Formula; Space group; System; Theory; Bulk modulus B [GPa]; experiment
GaSb; -; -; PBEsol; 51; bulk modulus 57.92 GPa
MgZnSe₂; P3m1; -; PBEsol; 55; -
rock-salt MgSe; -; external pressure of 6 GPa; PBEsol; 89; MgSe (Fm-3m): bulk modulus 62.8 GPa (powder, energy-dispersive X-ray diffraction under pressure)
half-Heusler TaRuSb; -; -; PBEsol; 195; -
TaMoN₂; Imm2; -; SevenNet-0 (machine-learned potential); 319; -
W₂BSi; P6̄m2; -; PBEsol; 269; -
zinc-blende CdS; F4̄3m; -; PBE+D3(BJ); 58; CdS (greenockite, P63mc): bulk modulus 60.7 GPa (single crystal, 298 K, adiabatic, constant electric field)
CdZnTe₂; P3m1; -; PET-OMAD-S (machine-learned potential); 43; -